Within DFT-LDA, P substituting for S in a sheet of Nb2CS2 (12.5% P) (remark: doubtful) is found to have a work function of 5.95 eV.
Bi substituting for Te in In2Ga2Se3Te [P3m1] (1 in 4) was studied in HSE06 hybrid DFT (remark: doubtful), where its net spin magnetic moment per cell equals 0.001 Bohr magnetons and its largest atomic spin magnetic moment equals 0.003 Bohr magnetons.
Within HSE06@PBE, the HfO2(100) surface [No. 29] (thickness t = 10.6 Å) is found to have a CBM depth below vacuum of 2.37 eV. In experiments on HfO2 (phase not stated), the electron affinity is 2.7 eV.
Within MACE-MPA-0 (machine-learned potential), BaSr3O2I4 [Cm] is found to have a cell volume per atom of 34.0 A^3/atom.
KNi2Se2 [No. 139] was studied in r2SCAN meta-GGA, where its cell volume per atom equals 19.9 A^3/atom. In the lab, KNi2Se2 (I4/mmm) shows a volume of 20.49 Å³/atom (diffraction).
A neutral vacancy on the Si sublattice (V_Si) (site 7 of 7) in Ge2Si7C3 [No. 8] (relative to the pure elements, supercell of 36 atoms) was studied in MACE-MPA-0 (machine-learned potential), where its E_f equals 2.66 eV.
Within r2SCAN meta-GGA, In substituting for Mo (In_Mo) in TiMoCN [No. 156] (sublattice concentration 1/9) is found to have a substitution energy of 1.92 eV.
S substituting for N (next to 1 Ge and 2 Si) in GeSi5N8 [I-4] (1 in 16) was studied in r2SCAN meta-GGA, where its calculated largest E_g near the Fermi energy equals 1.947 eV and its calculated E_LUMO − E_HOMO equals 0.000 eV.
An isolated sheet of SnSSe [No. 186] (layer count 4) was studied in PBE+D3(BJ) (remark: doubtful), where its IP equals 6.36 eV.
the MgPbO3(11-20) surface [No. 161] (thickness t = 10.8 Å) was studied in DFT-LDA (remark: doubtful: it includes the strain energy of another functional's geometry), where its surface energy equals 1.56 J/m².
Within GGA-PBE, the SiO2(010) surface [No. 9] (thickness t = 4.4 Å) is found to have a CBM depth below vacuum of 2.88 eV. Experiment gives SiO2 (amorphous) an electron affinity of 0.9 eV (300 K, approximate).
Within GGA-PBE, rock-salt ScN is found to have a DOS within ~0.4 eV of E_F of 0.036 states/eV per atom.
TaNbO5 [No. 26] was studied in GGA-PBE, where its cell volume per atom equals 17.9 A^3/atom.
Within DFT-LDA, Pd5InAs [No. 123] is found to have a DOS within ~0.4 eV of E_F of 0.216 states/eV per atom.
ordered Sb2S1.5Te1.5 [No. 8] was studied in GGA-PBEsol, where its heat of formation equals -0.16 eV atom⁻¹.
Within GGA-PBE, tetragonal SrHfO3 is found to have a calculated largest E_g near the Fermi energy of 4.185 eV and a calculated E_LUMO − E_HOMO of 4.185 eV. Experimentally, SrHfO3 (cubic perovskite, Pm-3m) has a band gap of 6.1 eV.